Computed values

TlP (P212121) was studied in r2SCAN+rVV10, where its volume per atom equals 26.4 A^3/atom.
CdV4O9 (P4/n, tetragonal) was studied in r2SCAN+U, where its volumetric mass density equals 4.51 g/cm^3 and its decomposition energy ΔEd (compound minus competing phases) equals 23 meV atom⁻¹.
ZnBe3Te4 (P-43m) was studied in Boltzmann equation in r2SCAN, where its proportion of κL due to wave-like phonon tunnelling at 300 K (Boltzmann equation, r2SCAN) equals 1.00 %, its max/min LTC anisotropy at 300 K (DFT-r2SCAN + BTE) equals 1.00, its smallest eigenvalue of the κL tensor at 300 K (r2SCAN-BTE) equals 24.37 W/(m·K), its r2SCAN Boltzmann-equation mean phonon linewidth relative to frequency at 300 K equals 0.50 % and its r2SCAN direction-averaged lattice thermal conductivity κL at 300 K equals 24.4 W/(m·K).
Within r²SCAN, CuCoO2 (P63/mmc) is found to have a shear modulus G of 78 GPa and a Young's modulus of elasticity of 207 GPa.
Gd2Si2O7 (P21/c) was studied in r²SCAN (remark: without LO-TO splitting), where its highest optical phonon frequency at Γ equals 1030 cm⁻¹.
Within LDA, Pd3S (Cmcm, orthorhombic) is found to have a net magnetic moment μ of 0.00 μ_B/atom.
cinnabar mercury telluride (P3_121, trigonal) was studied in r²SCAN, where its calculated VBM–CBM gap equals 0.95 eV. In experiments on HgTe (F-43m), the band gap is 0.0 eV (300 K).
zinc-blende MnSe (F-43m) was studied in HSE06, where its calculated VBM–CBM gap equals 3.26 eV. In the lab, MnSe (F-43m) shows a band gap of 3.4 eV (film).
Within r²SCAN, Li2C6H2O4·2H2O (C2/m, monoclinic) is found to have an enthalpy of formation of -0.91 eV per atom.
Co4Be2GeSi (P4/mmm, tetragonal) was studied in r²SCAN, where its largest local moment equals 0.48 μB, its saturation magnetic polarisation Js equals 0.00 T, its magnitude of the spin polarisation of the Fermi-level density of states equals 0.00 % and its energy by which FM order is favored over the best competing order equals -17 meV per magnetic atom.
Fe2Al2SiTe2 (P-3m1, trigonal) was studied in r²SCAN, where its enthalpy of formation equals -0.29 eV per atom.
Bi2MgO6 (P42/mnm) was studied in HSE06, where its calculated minimum direct energy gap equals 1.04 eV and its calculated band gap with SOC equals 1.09 eV. Measurements on it find a band gap of 1.8 eV (powder, optical band gap) and an optical gap of 1.61 eV (diffuse reflectance).
Within r2SCAN with the coupling to phonons, Sc6N5 (C2/m, monoclinic) is found to have a Sommerfeld constant γ from r2SCAN of 6.10 mJ/(mol K²).
W2OsN (P4/nmm) was studied in r²SCAN, where its volumetric mass density equals 18.72 g/cm^3, its decomposition energy ΔEd (compound minus competing phases) equals 324 meV atom⁻¹, its energy of cohesion equals 7.18 eV per atom and its DOS at EF equals 0.60 per eV per atom.
TlPbF3 (R3m) was studied in r2SCAN+rVV10, where its calculated VBM–CBM gap equals 3.66 eV.
CuAlS2 (I-42d) was studied in HSE06, where its enthalpy of formation equals -0.93 eV per atom.
Zr2BSe (R-3m, rhombohedral) was studied in r²SCAN, where its shear modulus G equals 94 GPa and its Young's modulus of elasticity equals 229 GPa.
A (2-1-12)-oriented surface of GaSnAsO6 (P312, trigonal) was studied in r²SCAN, where its surface energy per unit area equals 1.43 J/m2.
Within r2SCAN+rVV10, ZnBe3Se4 (P-43m) (temperature: 300) is found to have a highest principal lattice thermal conductivity (LTC) at 300 K from an r2SCAN phonon BTE calculation of 29.43 W/(m·K), an isotopically pure average lattice thermal conductivity at 300 K (r2SCAN, BTE) of 33.66 W/(m·K), a r2SCAN BTE 4ph share of heat-carrying phonon scattering at T = 300 K of 6.4 %, a mean free path above which phonons carry half of the heat at 300 K (Boltzmann transport, r²SCAN) of 158.3 nm, a phononic thermal conductivity κph parallel to the crystallographic a axis at 300 K from the BTE at the r2SCAN level of 29.43 W/(m·K) and a lattice thermal conductivity along the b axis at 300 K (BTE, r2SCAN) of 29.43 W/(m·K).
LuTiO3 perovskite was studied in r2SCAN+U, where its volume per atom equals 11.3 A^3/atom.
Within G0W0 from r2SCAN (with r2SCAN's spin-orbit coupling added), Rb2W3Mo3Te3Se3 (P-6, hexagonal) is found to have a calculated lowest direct energy gap at the G0W0 level including spin–orbit interaction of 0.73 eV and a calculated minimum direct gap minus fundamental gap from G0W0 with spin-orbit coupling of 0.20 eV.
Within linear response in r2SCAN, Ti2MoC2N (R-3m, rhombohedral) is found to have an EPC constant λ of 0.47.
MgInAlS4 (Imma) was studied in vdW-DF3-opt2, where its calculated minimum direct energy gap equals 1.06 eV.
Cu3Zn2Ga (P4/mmm, tetragonal) was studied in PBEsol, where its shear modulus G equals 30 GPa and its Young's modulus of elasticity equals 84 GPa.